First-principles data

- MoBi₂O₆ (space group #41): r2SCAN computed bandgap energy 2.29 eV; vs observed: MoBi2O6 (orthorhombic Aurivillius, Pca21): band gap 2.56 eV (powder, UV-vis diffuse reflectance)
- Zr₂N₂O (space group #12): HSE06 computed bandgap energy 2.90 eV
- TiZnCu₂S₄ (space group #82): HSE12s computed bandgap energy 2.06 eV
- GeSiC (space group #46): r2SCAN computed bandgap energy 0.00 eV
- Al₅Rh₄Ti (space group #123): r2SCAN computed bandgap energy 0.00 eV
- Y3O4At (space group P4/mmm), on the lattice of La3O4At: HSE06 computed bandgap energy 2.51 eV
- Ca₂Sr₂Sb₂S (space group #139), using the Sr₂Ca₂Sb₂Se cell parameters: r2SCAN computed bandgap energy 1.14 eV
- Cu₆AgNi (space group #25), biaxial ε∥ = +2%, (010) plane: HSE06 computed bandgap energy 0.00 eV
- Mn₄MoTi (space group #216), biaxial ε∥ = +1.6%, (001) plane: vdW-DF-cx computed bandgap energy 0.00 eV
- Ga₃InSb₃As (space group #160), uniaxial strain ε = -2% along [112̄0]: PBEsol+D3(BJ) computed bandgap energy 0.00 eV
- Cu4AlInS6 (space group Cm), -2% uniaxial strain along [001]: HISS computed bandgap energy 0.00 eV
- VTe2 (space group P63mc), +2.25% biaxial strain in the (0001) plane: r²SCAN+SOC computed bandgap energy 0.00 eV
- Co₆ZrP₄ (space group #187), +2.4% (101̄0) biaxial strain, out-of-plane dimension fixed: LDA computed bandgap energy 0.00 eV
- Hg₃Pb₂Se₂Te₃ (space group #12): r²SCAN-L computed bandgap energy 0.00 eV
- tellurium tetraiodide (space group #141), +2.4% (001) biaxial strain, out-of-plane dimension fixed: HSE06+D3 (remark: doubtful: the step to a band edge, which was taken from another method's bands, may not hold here) computed bandgap energy 2.61 eV
- ordered HgS₀.₅Te₀.₅ (space group #26), using the Cd₂STe cell parameters: WC computed bandgap energy 0.00 eV
- MgCrF5 (space group C2/c), spins up-up-down-down: HSE06 computed bandgap energy 5.15 eV
- Cu₄Sb₄Se₃STe₄ (space group #6), biaxial ε∥ = -3%, (001) plane: r2SCAN computed bandgap energy 0.56 eV
- Ba2TaO4 (space group I4/mmm), +1.6% uniaxial strain along [001], other dimensions held: r²SCAN+rVV10 computed bandgap energy 0.00 eV
- VNbB₆ (space group #8): LDA computed bandgap energy 0.00 eV
- ordered Mg₀.₅Zn₀.₅Se (space group #122): HSE06 computed bandgap energy 2.99 eV
- IrRh₄Mo₃ (space group #35): HSE06 computed bandgap energy 0.00 eV
- body-centered cubic argon, under 4 GPa: HISS computed bandgap energy 11.76 eV; vs observed: Ar (solid) at ambient pressure: band gap 14.2 eV (between occupied and unoccupied single-particle bands)
- Fe₂CsP₂ (space group #139): PBEsol computed bandgap energy 0.00 eV
- Cr₂FeNaO₈ (space group #12): HSE06 (remark: doubtful: two programs disagree under PBEsol) computed bandgap energy 2.72 eV
- MoTiNbS₆ (space group #156), biaxial ε∥ = -1%, (0001) plane: HSE06+D3(BJ) computed bandgap energy 0.00 eV
- Sn₄Co (space group #125), biaxial ε∥ = -0.5%, (001) plane: HISS computed bandgap energy 0.00 eV
- Hg₃PbTeSe₃ (space group #8): M08-SO computed bandgap energy 2.67 eV
- cadmium chloride (space group #166): LDA computed bandgap energy 3.06 eV; vs observed: band gap 6.4 eV (single crystal, near-normal-incidence reflectance)
- PdNi₁₁Nb₂Ca₂ (space group #139): BEEF-vdW computed bandgap energy 0.00 eV
- tetragonal bilayer strontium ruthenate, biaxial ε∥ = +1%, (110) plane: HSE06 computed bandgap energy 0.00 eV
- BiAuPbSe₃ (space group #11): HSE06 computed bandgap energy 0.00 eV